DFT results

Crystal  Space group  Functional  Result  experiment
SrMgAg2In2  P-3m1  r²SCAN  Ag–In nearest-neighbor distance 2.75 Å; Mg–Ag nearest-neighbor distance 3.03 Å; Sr–In nearest-neighbor distance 3.52 Å  -
TiNbO4  Cm  r2SCAN+U  θCW -22 K  -
Hf3Co2Ga4  P-6, no. 174  r²SCAN  largest spin magnetic moment in an atom-centered sphere 0.85 Bohr magnetons  -
BaMnS3  C2/c  r2SCAN shifted to the HSE06 gap  n(589 nm) for E ⊥ bc 3.34; n (E ∥ b, λ = 589 nm) 3.39; refractive index nc at 589 nm 4.22  -
MgZn2Ga8  C2/m, no. 12  r²SCAN  shortest Ga–Ga distance 2.66 Å; shortest Zn–Zn distance 2.72 Å; Zn–Ga nearest-neighbor distance 2.76 Å; Mg–Ga nearest-neighbor distance 2.88 Å  -
PbCrF4  I4/mcm, no. 140  r2SCAN+U  Cr–F nearest-neighbor distance 1.97 Å; Pb–F nearest-neighbor distance 2.54 Å  -
Zr4BTe4  C2/m  r²SCAN  unscreened free-carrier plasma energy ħω_p 2.13 eV; unscreened plasma energy (minimum over polarisation directions) 0.84 eV; lowest volume plasmon energy Ep 17.54 eV; percentage of solar radiation absorbed by an opaque slab 59 %; daylight transmission at 10 nm thickness 31 %; spectral width of the indefinite-permittivity range 0.48 eV  -
SrIrPtAl5  Imm2  r²SCAN  Ir–Al nearest-neighbor distance 2.36 Å; Pt–Al nearest-neighbor distance 2.38 Å; Sr–Pt nearest-neighbor distance 3.36 Å  -
Cs3TiF8  Cmcm, no. 63  r2SCAN shifted to the HSE06 gap  n (E ∥ a, λ = 589 nm) 1.48; n (E ∥ b, λ = 589 nm) 1.59; refractive index nc at 589 nm 1.49  -
NpH3  Cmc21, no. 36  r2SCAN shifted to the HSE06 gap  n (E ∥ a, λ = 589 nm) 3.03; n (E ∥ b, λ = 589 nm) 2.97; refractive index nc at 589 nm 3.05  -
inverse trirutile Cr2MoO6  -  r2SCAN+U  basal-plane hole effective mass 4.2 m₀; c-axis hole effective mass 12 m₀  -
LaGa2Br5  C2/c  r2SCAN + SOC  valence-band spin splitting 0.00 meV; α (VB spin splitting) 0.00 eV Å; spin splitting of the conduction band 0.00 meV; spin-splitting coefficient α for conduction electrons 0.00 eV Å  -
ZrTi2NbN4  P2/m, no. 10  r²SCAN  mean atomic volume 10.4 Å³ per atom  -
wurtz-kesterite Li2ZnGeSe4  -  r²SCAN  mean atomic volume 23.4 Å³ per atom  volume = 23.15 Å³/atom (296 K, diffraction)
Mg2Hg2OF6  Fd-3m  r²SCAN  modulus of rigidity 39.1 GPa; Young modulus 105 GPa; transverse contraction ratio 0.34; crystal density 7.03 g cm⁻³; bulk modulus B 110 GPa; universal anisotropy index A^U 0.01  -
BaSr2InO  P4/mmm, no. 123  r2SCAN+rVV10  O 2p electron count per atom (filled states) 5.4; occupied O 2p band center relative to the Fermi level -3.90 eV  -
ZrIrCu4  F-43m, no. 216  r²SCAN  ε″ (interband, 0.5 eV) 48; ε″ (interband, 0.75 eV) 43; ε″ (interband, 1 eV) 36; ε″ (interband, 1.25 eV) 46; ε″ (interband, 1.5 eV) 21; ε″ (interband, 2 eV) 18  -
MgGa2Te3Se  P1, no. 1  r2SCAN + SOC  r²SCAN bandgap including SOC 1.72 eV  -
BaMg6Zn6  Immm, no. 71  r²SCAN  stiffness matrix element C44 35.3 GPa; stiffness matrix element C55 35.1 GPa; stiffness matrix element C66 29.6 GPa  -
C3H7FeN2O2S  P-1  r2SCAN + SOC  orbital moment per Fe atom for M ∥ [1 0.68 0.42] 0.005 Bohr magnetons; orbital moment per Fe atom for M ∥ [1 −0.29 −0.30] 0.011 Bohr magnetons  -
Sc4In2CN  P-3m1, no. 164  r²SCAN  R(450 nm) 41 %; R(550 nm) 47 %; R(633 nm) 53 %; R(650 nm) 53 %  -
RaSr3Mn4O12  P-6m2, no. 187  r2SCAN+U  electron effective mass in the ab plane 3.8 m₀; electron m* (∥ c) 2.3 m₀  -
BiMgRuO6  P-31c, no. 163  r²SCAN  incompressibility 121 GPa  -
MgZnTe2  Pmn21  r2SCAN+rVV10  stiffness matrix element C44 24.6 GPa; stiffness matrix element C55 24.1 GPa; stiffness matrix element C66 10.8 GPa  -